Simulation summary

tetragonal barium metatitanate (-1% uniaxial strain along [100]) was studied in r²SCAN, where its strain energy E_s equals 0.993 meV/atom and its σ (uniaxial, tension positive) equals -2.360 GPa. Within PBEsol, In3Cu5O4 (Pm) (at 4 GPa) is found to have an atomic volume of 14.0 Å3/atom. Within PBE, AgPb3 (I4/mmm) (-0.75% biaxial strain in the (100) plane) is found to have an atomic volume of 28.6 Å3/atom. Within rev-vdW-DF2, Hg6S3Se2Te (P3m1) is found to have a formation energy per atom of -0.15 eV/atom. Co4Cu3 (P3m1) was studied in PBE, where its density of states within about 0.4 eV of the Fermi energy equals 0.764 states/eV per atom, its degree of spin polarisation around E_F equals -52.22 % and its maximum local spin moment equals 1.599 μ_B. ordered Cd0.25Zn0.75Se (P-43m) (-0.8% biaxial strain in the (001) plane) was studied in MACE-MPA-0 (machine-learned potential), where its atomic volume equals 25.1 Å3/atom. carbon dioxide (C2) was studied in MACE-MPA-0 (machine-learned potential), where its atomic volume equals 9.7 Å3/atom. In experiments on CO2 (Pa-3), the volume is 14.82 Å³/atom (150 K, diffraction). Mo3ReS8 (Imm2) (-0.75% uniaxial strain along [100]) was studied in PBE+D3(BJ), where its lattice constant a equals 3.110 Å, its length of lattice vector b equals 24.14 Å, its c lattice constant equals 5.461 Å, its density equals 5.918 g/cm^3, its average nearest-neighbour interatomic distance equals 2.390 Å and its shortest Mo nearest-neighbour distance equals 2.393 Å. Within PBEsol, LuYFe4 (F-43m) is found to have a net magnetization of 0.95 Bohr magnetons per atom. Within PBE, ordered Mg0.5Hg0.5F2 (Cmmm) (+1.6% biaxial strain in the (100) plane, other dimensions held) is found to have a strain energy E_s of 3.967 meV/atom and an average of the two in-plane principal stresses (tension taken as positive) of 3.244 GPa. MgHgS2 (R3m) was studied in PBEsol, where its lowest q = 0 optical phonon frequency ν_opt (minus sign if imaginary) equals 43.71 1/cm. Within LAK, elemental selenium (Pbam) (at 1 GPa) is found to have a density of states within about 0.2 eV of the Fermi energy of 0.432 states/eV per atom and a ⟨v_F⟩ of 9.222 10⁵ m/s. ordered Ga1.5Al1.5N2As (Pmm2) was studied in PET-OMat-S (machine-learned potential), where its G_VRH equals 58.45 GPa, its VRH Young's modulus equals 150.5 GPa, its VRH Poisson's ratio equals 0.287, its calculated Vickers hardness (empirical relation) equals 8.826 GPa, its longitudinal acoustic velocity (polycrystalline average) equals 6.437 km s⁻¹ and its aggregate shear-wave velocity V_S equals 3.517 km s⁻¹. TiWN2 (P-6) was studied in r²SCAN, where its atomic volume equals 10.5 Å3/atom. α-quartz germanium(IV) oxide was studied in MS2 (remark: doubtful: it includes the strain energy of another functional's geometry), where its formation energy per atom equals -1.81 eV/atom. Experimentally, it has a formation enthalpy of -131.7 kcal/mol (quartz type). vanadium(III) nitride (Fm-3m) was studied in CHGNet 0.3.0 (machine-learned potential), where its longitudinal acoustic velocity (polycrystalline average) equals 6.201 km s⁻¹, its aggregate shear-wave velocity V_S equals 1.412 km s⁻¹ and its θ_D from elastic constants equals 232.8 K. In the lab, it shows a Debye temperature of 527 K (NaCl type, 298 K, diffraction, X-ray Debye-Waller factors). B3 hafnium(III) nitride was studied in vdW-DF-cx, where its atomic volume equals 14.5 Å3/atom. Experiment gives HfN (Fm-3m) a volume of 11.53 Å³/atom (diffraction). Within RPBE, ordered Cs0.5K0.5Fe2As2 (Cmmm) (-2.25% uniaxial strain along [100]) is found to have a density of states within about 0.2 eV of the Fermi energy of 0.752 states/eV per atom, a degree of spin polarisation around E_F of -61.17 % and a maximum local spin moment of 1.013 μ_B. Within GFN1-xTB (tight binding), ordered PbSe0.5Te0.5 (R-3m) (+2% biaxial strain in the (0001) plane) is found to have a lowest q = 0 optical phonon frequency ν_opt (minus sign if imaginary) of -62.35 1/cm. Within PBE, Ta2MoWSi8 (C222) is found to have a formation energy per atom of -0.35 eV/atom. Within PBE, PdSn4 (Ccce) (-0.75% biaxial strain in the (100) plane) is found to have a lattice constant a of 6.579 Å, a length of lattice vector b of 11.58 Å, a c lattice constant of 6.481 Å, a density of 7.819 g/cm^3, an average nearest-neighbour interatomic distance of 2.817 Å and a shortest Pd nearest-neighbour distance of 2.817 Å. Measurements on PdSn4 (Ccce) find a = 6.442, b = 11.445, c = 6.389 Å (on the paper's own axes). InGa5N6 (R3) (+0.8% biaxial strain in the (11-20) plane) was studied in GFN1-xTB (tight binding), where its atomic volume equals 13.7 Å3/atom. Within r²SCAN, BNT (P4/mmm) is found to have a calculated bandgap of 2.41 eV. As measured, Bi0.5Na0.5TiO3 (rhombohedral perovskite, R3c) has a band gap of 3.3 eV. Co2OTe (P21/m) was studied in PBE+U, where its net magnetization equals 0.00 Bohr magnetons per atom. Within BLYP, niobium(III) nitride (P63mc) (remark: doubtful: it includes the strain energy of another functional's geometry) is found to have a formation energy per atom of -0.98 eV/atom. As measured, NbN (phase not stated) has a formation enthalpy of -56.2 kcal/mol (298 K). cubic trisodium antimonide was studied in r²SCAN, where its calculated bandgap equals 1.17 eV. In experiments on Na3Sb (hexagonal, P63/mmc), the band gap is 1.1 eV (n-type photocathode). CdMg4SSe4 (Imm2) was studied in PBEsol+U, where its direction-averaged hole mass m_h (harmonic mean) equals 0.516 m_e. ordered Mg0.5Zn0.5O (P3m1) was studied in PBE+D3, where its calculated bandgap equals 1.68 eV. When Mg0.5Zn0.5O (alloy) is measured, the band gap is 4.5 eV (film). ZrWTe8 (P422) was studied in r²SCAN (remark: doubtful: it includes the strain energy of another functional's geometry), where its formation energy per atom equals -0.29 eV/atom. Within r²SCAN, CoCu (Pm-3m) is found to have a net magnetization of 0.87 Bohr magnetons per atom. β-NaFeO2-type lithium selenoindate was studied in LDA, where its direction-averaged hole mass m_h (harmonic mean) equals 0.467 m_e. ordered Hf0.5Ti0.5Ge (P21/m) was studied in PBEsol+D3(BJ), where its atomic volume equals 16.2 Å3/atom.